Computed values

formula	symmetry	system	theory	remark	result	experiment
LiNa₄I₅	No. 71	-	HSE	-	unit-cell edge length a 4.499 Å; lattice constant b 6.422 Å; lattice parameter c 22.65 Å; crystallographic density Dx 3.722 g/cc; average distance from each atom to its closest neighbor 3.159 Å	-
Ga₂InBAs₄	No. 160	-	r²SCAN	-	unit-cell edge length a 3.940 Å; lattice parameter c 39.08 Å; crystallographic density Dx 5.355 g/cc; average distance from each atom to its closest neighbor 2.341 Å; smallest first-neighbour distance of indium 2.539 Å; longest In bond length in the first coordination shell 2.612 Å	-
SnAu₂Pd₃	No. 10	-	r²SCAN	-	unit-cell edge length a 4.227 Å; lattice constant b 3.840 Å; lattice parameter c 6.487 Å; crystallographic density Dx 13.87 g/cc; average distance from each atom to its closest neighbor 2.788 Å; average distance from Au to its 12 nearest neighbors 2.873 Å	-
CsKPH	P3m1	-	HSE	-	unit-cell edge length a 5.533 Å; crystallographic density Dx 2.566 g/cc; average distance from each atom to its closest neighbor 2.431 Å	-
Pb₂ScLiO₆	No. 146	-	r²SCAN	-	unit-cell edge length a 5.461 Å; lattice parameter c 14.58 Å; crystallographic density Dx 7.438 g/cc; average distance from each atom to its closest neighbor 2.085 Å; smallest first-neighbour distance of lithium 2.089 Å; longest Li bond length in the first coordination shell 2.366 Å	-
LaInO3	P63/mmc	-	r²SCAN	-	unit-cell edge length a 3.836 Å; lattice parameter c 12.33 Å; crystallographic density Dx 6.377 g/cc; average distance from each atom to its closest neighbor 2.176 Å; smallest first-neighbour distance of indium 2.077 Å; longest In bond length in the first coordination shell 2.215 Å	-
TlSbF₆	No. 12	-	GGA-PBEsol	-	unit-cell edge length a 8.229 Å; lattice constant b 7.055 Å; lattice parameter c 5.789 Å; crystallographic density Dx 4.729 g/cc; average distance from each atom to its closest neighbor 2.020 Å; β (conventional cell) 113.1 deg	-
AuSr₆N	No. 12	-	r²SCAN	-	unit-cell edge length a 7.336 Å; lattice constant b 12.64 Å; lattice parameter c 7.165 Å; crystallographic density Dx 3.840 g/cc; average distance from each atom to its closest neighbor 2.707 Å; β (conventional cell) 106.5 deg	-
CdPb₆Se₇	No. 139	biaxially strained by -1% in the (110) plane	HSE	-	unit-cell edge length a 4.325 Å; lattice parameter c 42.16 Å; crystallographic density Dx 8.037 g/cc; average distance from each atom to its closest neighbor 2.912 Å; smallest first-neighbour distance of cadmium 2.747 Å; longest Cd bond length in the first coordination shell 3.077 Å	-
LiSO₃F	No. 12	-	r2SCAN+D3(BJ)	-	unit-cell edge length a 8.444 Å; lattice constant b 7.474 Å; lattice parameter c 4.683 Å; crystallographic density Dx 2.384 g/cc; average distance from each atom to its closest neighbor 1.538 Å; β (conventional cell) 92.30 deg	a = 8.54, b = 7.62, c = 4.98 Å (crystal structure determination, on the paper's own axes)
Ir₄Ti₃HfY₂	No. 21	-	r²SCAN	-	unit-cell edge length a 6.057 Å; lattice constant b 10.78 Å; lattice parameter c 6.068 Å; crystallographic density Dx 10.63 g/cc; average distance from each atom to its closest neighbor 2.683 Å; smallest first-neighbour distance of hafnium 2.614 Å	-
LaHS2	P21/m	-1% uniaxial strain along [100]	HSE	-	unit-cell edge length a 5.498 Å; lattice constant b 4.516 Å; lattice parameter c 7.585 Å; crystallographic density Dx 3.795 g/cc; average distance from each atom to its closest neighbor 2.105 Å; smallest first-neighbour distance of hydrogen 1.341 Å	-
TaBiO₄	No. 30	-	r²SCAN	-	unit-cell edge length a 5.431 Å; lattice constant b 5.300 Å; lattice parameter c 5.718 Å; crystallographic density Dx 9.159 g/cc; average distance from each atom to its closest neighbor 1.962 Å	TaBiO4 (phase not stated): density = 9.149 g/cm³ (from XRD lattice parameters)
YHBr₂	No. 194	-	r2SCAN+D3(BJ)	-	unit-cell edge length a 3.816 Å; lattice parameter c 14.04 Å; crystallographic density Dx 4.684 g/cc; average distance from each atom to its closest neighbor 2.559 Å; smallest first-neighbour distance of bromine 2.915 Å; longest Br bond length in the first coordination shell 2.915 Å	-
Mg₅S₂Te₃	No. 119	-	r²SCAN	-	unit-cell edge length a 4.397 Å; lattice parameter c 29.77 Å; crystallographic density Dx 3.280 g/cc; average distance from each atom to its closest neighbor 2.634 Å	-
MgRbSbI₆	No. 149	-	r²SCAN	-	unit-cell edge length a 7.685 Å; lattice parameter c 8.150 Å; crystallographic density Dx 3.956 g/cc; average distance from each atom to its closest neighbor 3.030 Å; smallest first-neighbour distance of rubidium 3.673 Å; longest Rb bond length in the first coordination shell 3.673 Å	-
NaLiTa2S4	P-3m1	-	HSE	-	unit-cell edge length a 3.352 Å; lattice parameter c 13.56 Å; crystallographic density Dx 6.542 g/cc; average distance from each atom to its closest neighbor 2.531 Å; smallest first-neighbour distance of sodium 2.792 Å; longest Na bond length in the first coordination shell 2.792 Å	-
Hf₃N₄	No. 12	-	r²SCAN	-	unit-cell edge length a 10.54 Å; lattice constant b 3.192 Å; lattice parameter c 5.615 Å; crystallographic density Dx 10.79 g/cc; average distance from each atom to its closest neighbor 2.143 Å; β (conventional cell) 105.5 deg	Hf3N4 (cubic (c-Hf3N4), I-43d): density = 13.06 g/cm³
ZnMgO₂	No. 186	P = 6 GPa	r²SCAN	-	unit-cell edge length a 3.196 Å; lattice parameter c 10.29 Å; crystallographic density Dx 4.440 g/cc; average distance from each atom to its closest neighbor 1.943 Å; smallest first-neighbour distance of oxygen 1.936 Å; longest O bond length in the first coordination shell 1.959 Å	-
Al₄GaAsSb₄	No. 160	biaxially strained by -1.5% in the (0001) plane	GGA-PBEsol	-	unit-cell edge length a 4.226 Å; lattice parameter c 52.93 Å; crystallographic density Dx 4.500 g/cc; average distance from each atom to its closest neighbor 2.582 Å; smallest first-neighbour distance of aluminum 2.458 Å; longest Al bond length in the first coordination shell 2.660 Å	-
WV₄Ti	No. 216	-	r²SCAN	-	unit-cell edge length a 6.999 Å; crystallographic density Dx 8.437 g/cc; average distance from each atom to its closest neighbor 2.613 Å; smallest first-neighbour distance of titanium 2.901 Å; longest Ti bond length in the first coordination shell 3.031 Å	-
B₆C	No. 166	-	r²SCAN	-	unit-cell edge length a 5.541 Å; lattice parameter c 12.22 Å; crystallographic density Dx 2.357 g/cc; average distance from each atom to its closest neighbor 1.611 Å; average distance from C to its 3 nearest neighbors 1.541 Å	-
CaO₂	No. 63	biaxially strained by -1.5% in the (001) plane	HSE	-	unit-cell edge length a 4.538 Å; lattice constant b 8.009 Å; lattice parameter c 4.616 Å; crystallographic density Dx 2.854 g/cc; average distance from each atom to its closest neighbor 1.765 Å; smallest first-neighbour distance of calcium 2.336 Å	unstrained CaO2 (I4/mmm): density = 3.23 g/cm³
δ-TaNO	-	biaxially strained by -4.5% in the (001) plane	r²SCAN	-	unit-cell edge length a 3.737 Å; lattice parameter c 11.03 Å; crystallographic density Dx 9.093 g/cc; average distance from each atom to its closest neighbor 1.946 Å; smallest first-neighbour distance of oxygen 1.915 Å; longest O bond length in the first coordination shell 1.915 Å	-
CdZnSi₂P₃As	No. 1	-	r²SCAN	-	unit-cell edge length a 5.567 Å; lattice constant b 5.596 Å; lattice parameter c 6.593 Å; crystallographic density Dx 4.032 g/cc; average distance from each atom to its closest neighbor 2.318 Å	-
BiCa₄Te₂Br	No. 139	P = 0.5 GPa	HSE	-	unit-cell edge length a 6.318 Å; lattice parameter c 12.81 Å; crystallographic density Dx 4.574 g/cc; average distance from each atom to its closest neighbor 3.135 Å; smallest first-neighbour distance of bromine 3.159 Å; longest Br bond length in the first coordination shell 3.314 Å	-
Ta2NbSiC4	P3m1	-	r²SCAN	-	unit-cell edge length a 3.296 Å; lattice parameter c 11.21 Å; crystallographic density Dx 8.364 g/cc; average distance from each atom to its closest neighbor 2.009 Å	-
Sr4Mg2Sb3As	Cm	-	r²SCAN	-	unit-cell edge length a 17.49 Å; lattice constant b 4.664 Å; lattice parameter c 8.101 Å; crystallographic density Dx 4.219 g/cc; average distance from each atom to its closest neighbor 2.970 Å; β (conventional cell) 90.40 deg	-
AuBe5-type Ni₅Zr	No. 216	-	r²SCAN	-	unit-cell edge length a 6.647 Å; crystallographic density Dx 8.699 g/cc; average distance from each atom to its closest neighbor 2.467 Å	a = 6.702 Å (C15b)
H₃F₂	No. 1	P = 4.5 GPa	r2SCAN+D3(BJ)	doubtful	unit-cell edge length a 3.412 Å; lattice parameter c 6.754 Å; average distance from each atom to its closest neighbor 0.940 Å; longest H bond length in the first coordination shell 0.993 Å	-
SO₂	No. 41	-	r2SCAN+D3(BJ)	doubtful	unit-cell edge length a 5.902 Å; lattice constant b 5.831 Å; lattice parameter c 6.059 Å	a = 6.07, b = 5.94, c = 6.14 Å (143 K, diffraction, on the paper's own axes)
BaSrHgP2	Cmc21	-	r²SCAN	-	unit-cell edge length a 4.421 Å; lattice constant b 17.25 Å; lattice parameter c 7.493 Å; crystallographic density Dx 5.665 g/cc; average distance from each atom to its closest neighbor 2.856 Å	-